First-principles data

1. FeSi (Pm-3m), at 3 GPa: DFT (PBEsol) electronic DOS in a window of about ±0.2 eV centered on the Fermi energy 0.359 states/eV per atom, mean Fermi speed 1.856 10⁵ m/s, Voigt–Reuss–Hill shear modulus 131.4 GPa, Young's modulus (Voigt–Reuss–Hill average) 339.9 GPa, C11 485.9 GPa, C12 168.7 GPa; vs lab value: FeSi (P213) at ambient pressure: shear modulus 116.5 GPa (ultrasonic interferometry with synchrotron X-rays), Young's modulus 312 GPa (polycrystal, 273 K, flexural resonance)
2. AlB2-type HfB2: DFT (r2SCAN) crystal density 11.21 g/cm3, average nearest-neighbor distance 2.044 Å, unit-cell parameter a 3.137 Å, lattice parameter c 3.479 Å, Hf–neighbour distance averaged over the 12 closest atoms 2.511 Å; vs lab value: density 11.21 g/cm³, a = 3.141 Å (hexagonal)
3. tetragonal TaAu (P4/nmm, no. 129), 2 + 2 superlattice: rMS-RPBEl cell volume per atom 17.3 Å3/atom
4. CuCNTe (R3m): WC hole eff. mass (directional harmonic avg.) 0.351 m_0
5. monoclinic PdGeSe4 (P2/m, no. 10): MS-PBEl electronic DOS in a window of about ±0.2 eV centered on the Fermi energy 0.102 states/eV per atom
6. rhombohedral Ba3N2 (R-3c, no. 167): CAM-B3LYP computed smallest direct gap 3.369 eV
7. tetragonal CuAg2In (I4/mmm, no. 139): DFT (PBEsol) (remark: without LO-TO splitting) highest optical phonon frequency at Γ 172 cm^-1
8. tetragonal NiLi3 (P4/mmm, no. 123): DFT (PBEsol) electronic DOS in a window of about ±0.2 eV centered on the Fermi energy 0.622 states/eV per atom, mean Fermi speed 4.584 10⁵ m/s, Voigt–Reuss–Hill shear modulus 11.70 GPa, Young's modulus (Voigt–Reuss–Hill average) 31.14 GPa, C11 63.20 GPa, C12 9.08 GPa